First-principles data

We ran EAM (force field) on Co1 Ni3 Pt2 (space group P-3m1, trigonal) and found that its B_0 is 188 GPa.
When Hf2TiCu3Ga3 (space group Amm2) is calculated with DFT-HSE06, the atomic volume is 16 A^3/atom.
We ran mBEEF on Al6 Hf3 Nb3 Pd4 (space group Amm2, orthorhombic) and found that its near-Fermi-level density of states (DOS, window half-width ≈ 0.4 eV) is 0.548 states/eV per atom.
When Zn_{Cu} in CuAlSe2 (copper aluminum selenide) (space group P42/m, tetragonal) (1 of 8 replaced) is calculated with LC-ωPBE, the total spin moment m_s of the cell is 1 μ_B and the highest spin magnetic moment among all atomic sites is 0.293 μ_B.
We ran DFT-r2SCAN on Al_{Ge} (site 1 of 3) in C1 Ge1 Si1 Sn1 (space group Cm, monoclinic) (1 of 6 replaced) and found that its near-Fermi-level density of states (DOS, window half-width ≈ 0.4 eV) is 0.125 states/eV per atom.
When the Nb5 Ta6(100) surface (space group C2/m, monoclinic) (17.6 Å thick film) is calculated with vdW-DF2, the workfunction is 4.0 eV.
We ran WC on a (100)-oriented film of Ag2 Ga1 Y8 (roughly 8 angstroms thick, using the ordered phase's crystallographic axes, outermost silver atoms replaced by lithium) and found that its near-Fermi-level density of states (DOS, window half-width ≈ 0.2 eV) is 1.279 states/eV per atom.
When C_{O} (site 2 of 4) in alpha-copper(II) orthovanadate (space group P-1, triclinic) (1 of 16 replaced) is calculated with B3LYP (remark: doubtful), the calculated widest band gap in the vicinity of the Fermi level is 1.776 eV. When undoped Cu3V2O8 (P-1) is measured, the band gap is 2.18 eV (powder, diffuse reflectance).
When P substituting for S in Rb2CoS2 (space group Ibam) (25% P) is calculated with DFT-PBEsol (remark: not the ground state), the unit-cell parameter a is 6.818 Å, the b-axis lattice constant is 13.09 Å, the cell parameter along the c axis is 6.006 Å, the average distance from the dopant site to its 2 nearest neighbors is 2.112 Å and the ΔV_atom/V_atom is 0.457 %.
When Mg substituting for Zn (site 3 of 3) in SrCa2Zn9 (space group C2/m) (1 in 27) is calculated with DFT-r2SCAN, the near-Fermi-level density of states (DOS, window half-width ≈ 0.4 eV) is 0.400 states/eV per atom.
We ran DFT-r2SCAN on Ti2TaB6 (space group P6/mmm) and found that its unit-cell parameter a is 5.279 Å and its cell parameter along the c axis is 3.249 Å.
We ran DFT-HSE06 on the Br1 Li1 O2 Po1(001) surface (space group P21/m, monoclinic) (21.5 Å thick film) and found that its EA is 3.7 eV.
We ran DFT-PBEsol on As1 Ba1 Ge1 (space group P-6m2, hexagonal) (remark: without LO-TO splitting) and found that its maximum zone-center phonon frequency (no LO-TO splitting) is 177 1/cm.
We ran PBEsol+DMFT on NbSe2 (niobium(IV) selenide) (space group Cmcm, orthorhombic) and found that its largest persistent d-electron local moment in the paramagnet is 0.319 μ_B, its max. instantaneous d moment is 1.720 μ_B and its quasiparticle mass enhancement is 1.235.
When Pd2Co2Ni2Ge3 (space group Amm2) is calculated with SOGGA, the magnetic moment is 0.1 μ_B/atom.
We ran PET-OMat-S (machine-learned potential) on H_{i}^0 in Au2 Pd5 V1 (space group I4/mmm, tetragonal) (32-atom simulation cell, with respect to the elemental phases) and found that its E_form is 0.1 eV.
When MgO (magnesium monoxide) (space group Fm-3m, cubic) is calculated with DFT-r2SCAN, the atomic volume is 9 A^3/atom. When it is measured, the volume is 9.34 Å³/atom (300 K, diffraction).
When As3 Ca2 Cu4 Ge1 (space group C222, orthorhombic) is calculated with DFT-r2SCAN, the unit-cell parameter a is 5.787 Å, the b-axis lattice constant is 5.807 Å and the cell parameter along the c axis is 10.37 Å.
We ran DFT-HSE06 on CsS3 (space group P-1) and found that its E_f is -0.6 eV per atom.
When Si_{As} in As1 Ga4 N2 P1 (space group Amm2, orthorhombic) (1 of 6 replaced) is calculated with MS0 (remark: doubtful: it includes the strain energy of another functional's geometry), the energy of substitution is 1.5 eV.
When the As1 Ca2 Mg1 P1(100) surface (space group Cmc21, orthorhombic) (8.4 Å thick film) is calculated with OFR2, the valence band maximum below the vacuum level is 3.8 eV.
When wolframite indium orthotantalate is calculated with DFT-PBEsol, the G_H is 71.50 GPa, the VRH Young's modulus is 189.6 GPa, the Hill-averaged Poisson ratio is 0.326, the polycrystalline longitudinal sound velocity is 5.798 km s⁻¹, the polycrystalline transverse sound velocity is 2.949 km s⁻¹ and the Debye temperature derived from elastic moduli is 428.4 K.
When Hg_{Zn} in Se3 Y4 Zn1 (space group Pm-3m, cubic) (1 of 4 replaced) is calculated with OFR2, the calculated gap between the highest occupied and lowest unoccupied levels is 0.000 eV.
We ran r2SCAN+rVV10 on Au_{Co} in L12 TaCo3 (space group Pm-3m, cubic) (1 of 24 replaced) and found that its near-Fermi-level density of states (DOS, window half-width ≈ 0.4 eV) is 0.783 states/eV per atom.
We ran SG4 on a (100)-oriented film of Ba1 Pd1 Sn3 (about 10 Å thick, with gold in place of the outermost palladium) (remark: doubtful) and found that its near-Fermi-level density of states (DOS, window half-width ≈ 0.2 eV) is 0.349 states/eV per atom.
When the Co1 Ga1 Mn1 Pt1(110) surface (space group F-43m, cubic) (6.3 Å thick film) is calculated with PET-OMat-S (machine-learned potential), the surface formation energy is 1.6 J m⁻².
We ran rMS-RPBEl on Ge1 K2 Mg1 S4 (space group C2, monoclinic) and found that its effective mass of electrons is 1.70 m₀.
We ran SevenNet-l3i5 (machine-learned potential) on Vac_{Al}^0 (site 1 of 4) in Al7 Cu1 (space group P4/mmm, tetragonal) (32-atom simulation cell, Al-rich chemical potentials) and found that its E_form is 0.2 eV.
When Li_{Ag} in Ag1 Ca4 Mg1 (space group P4/mmm, tetragonal) (1 of 4 replaced) is calculated with r2SCAN+rVV10, the energy of substitution is 0.6 eV.
We ran DFT (LDA) on Se_{I} in Cs2 I6 Ta1 (space group Fm-3m, cubic) (1 of 24 replaced) and found that its near-Fermi-level density of states (DOS, window half-width ≈ 0.4 eV) is 0.647 states/eV per atom.
When Ca2 Cd1 Mg1 P4 Sr2 (space group Cm, monoclinic) is calculated with DFT-HSE06, the calculated band-gap energy is 1.8 eV.
When S substituting for Se (site 1 of 3) in MgCu2SiSe4 (space group Pmn21) (1 in 16) is calculated with DFT-r2SCAN, the energy of substitution is -0.4 eV.